Calculated properties

At the r²SCAN level, trigonal O6PbSrTe [P312] shows a mean electron effective mass of 0.44 m_e. At the r²SCAN level, tetragonal GeO4Sr2 [I4/mmm] (+0.5% isotropic strain within the (001) plane) shows a volume of 13.1 Å³/atom. According to GGA-PBEsol, TaVMn4Ga2 [I4/mmm] (remark: doubtful) has a density of states within about 0.2 eV of the Fermi level of 0.602 states/eV per atom, a spin polarisation near the Fermi level of -65.56 % and a largest spin moment on one atom of 1.367 μB. According to r²SCAN, cubic CdO [Fm-3m] (+1.2% isotropic strain within the (001) plane) has a volume of 13.2 Å³/atom. Experimentally, unstrained CdO (Fm-3m) has a volume of 12.95 Å³/atom (diffraction). At the r²SCAN level, monoclinic HgPb2Se5Sn2 [Cm] shows a mean distance from the Se site to its first shell of neighbours of 3.019 Å. According to HSE, PbHgSeTe [P-6m2] (on the lattice of SnHgSeTe) has a density of states within about 0.2 eV of the Fermi level of 0.115 states/eV per atom. According to r²SCAN, rhombohedral F6RhTl [R-3] has a lowest optical phonon at the zone centre (negative if imaginary) of 129.1 cm⁻¹, a mean electronic relative permittivity of 4.074 and a long-wavelength refractive index (mean over directions) of 2.018. At the PET-OMAD-S+D3(BJ) (machine-learned potential) level, Li2MgI4 [Cmmm] shows a lowest optical phonon at the zone centre (negative if imaginary) of 53.37 cm⁻¹. At the r²SCAN level, tetragonal Ge2V2Y [I4/mmm] shows a volume of 17.3 Å³/atom. At the PBEsol+DMFT level, tau-AlMn shows a largest lasting moment of a d shell in the paramagnet of 2.520 μB and a largest instantaneous moment of a d shell of 2.937 μB. At the rVV10 level, CuAu-ordered CuAlSe2 [P-4m2] shows a lowest optical phonon at the zone centre (negative if imaginary) of 17.08 cm⁻¹. At the LDA level, CaSn2 [Cmcm] (remark: without LO-TO splitting) shows a highest zone-center phonon frequency of 207 cm-1. According to GGA-PBEsol, orthorhombic AsBi3Ga3In [Amm2] (-0.5% isotropic strain within the (001) plane) has an energy relative to the unstrained cell of 0.305 meV/atom and a mean in-plane stress, positive in tension of -0.320 GPa. According to HISS, orthorhombic CuNiRuTa [Pmmm] (remark: without LO-TO splitting) has a highest zone-center phonon frequency of 272 cm-1. At the LDA level, rhombohedral GeSc2Se [R-3m] shows a formation energy of -1.37 eV/atom. At the v2-sregTM level, cubic MnSe4Zn3 [P-43m] shows a net magnetic moment of 0.62 μB/atom. At the LDA level, rhombohedral Al3CuTi2 [R-3m] (+2.25% isotropic strain within the (11-20) plane) shows a density of states within about 0.2 eV of the Fermi level of 0.985 states/eV per atom, a largest spin moment on one atom of 0.000 μB, an energy relative to the unstrained cell of 13.54 meV/atom and a mean in-plane stress, positive in tension of 6.455 GPa. At the r²SCAN level, Ta5Mo [P-3m1] shows a density of states within about 0.2 eV of the Fermi level of 1.087 states/eV per atom, a Drude plasma energy (mean over directions) of 6.357 eV, a Drude plasma energy (in the basal plane) of 6.485 eV, a Drude plasma energy (along c) of 6.095 eV, a resistivity times mean free path, ρλ (mean over directions) of 6.721 10⁻¹⁶ Ω m² and a resistivity times mean free path, ρλ (in the basal plane) of 6.335 10⁻¹⁶ Ω m². At the GGA-PBEsol level, monoclinic Br4InNa2Tl [P2/m] (uniaxial strain ε = -3% along [100]) shows an energy relative to the unstrained cell of 1.273 meV/atom and a uniaxial stress, positive in tension of -0.435 GPa. At the rVV10 level, trigonal HfPtS8Ti2 [P3m1] (remark: without LO-TO splitting) shows a highest zone-center phonon frequency of 342 cm-1. At the r²SCAN level, tetragonal AlLi8 [I4/mmm] shows a lowest optical phonon at the zone centre (negative if imaginary) of 185.5 cm⁻¹. According to HSE, hexagonal In3Ru2Ta3 [P-62m] has a formation energy of -0.19 eV/atom. At the vdW-DF2 level, AlB2-type BaGa2 [P6/mmm] shows a density of states within about 0.2 eV of the Fermi level of 0.640 states/eV per atom and a mean Fermi velocity of 2.861 10⁵ m/s. At the GGA-PBEsol level, Ba2Au2CoO2Se2 [I4/mmm] (on the lattice of Ba2Ag2CoO2Se2) shows a mean distance to the nearest neighbour of 2.510 Å and a mean distance from the Au site to its 8 nearest neighbours of 2.809 Å. At the GGA-PBEsol level, rhombohedral Ge5SSe3Te [R3m] shows a mean electron effective mass of 0.13 m_e. According to GGA-PBEsol, La8AgAuAl2 [I4/mmm] has a density of states within about 0.4 eV of the Fermi level of 1.009 states/eV per atom. According to r2SCAN+SOC, orthorhombic Br4ClIIn4Rb2 [Cmmm] (remark: doubtful: the cell and its end members may not have kept one structure) has an energy of mixing from RbIn2ClBr2 and RbIn2IBr2 in the I4/mmm structure of 7.824 meV/atom. According to LDA, tetragonal SrHfO3 [I4/mcm] (+0.75% biaxial strain in the (110) plane) has a theoretical smallest direct gap of 3.965 eV. Measurements on SrHfO3 (Pnma) find a band gap of 6.1 eV (film, spectroscopic ellipsometry). According to PBEsol+DMFT, monoclinic Fe5Ir [C2/m] has a largest lasting moment of a d shell in the paramagnet of 1.989 μB and a largest instantaneous moment of a d shell of 2.456 μB. At the GGA-PBEsol level, tetragonal CuZnZr4 [P4/mmm] shows a formation energy of -0.16 eV/atom. At the GGA-PBEsol level, tetragonal AgCaH4Rb [I4mm] (remark: without LO-TO splitting) shows a highest zone-center phonon frequency of 1486 cm-1. According to HISS, hexagonal LuN2Ta [P63/mmc] (remark: doubtful) has a theoretical band gap of 0.27 eV.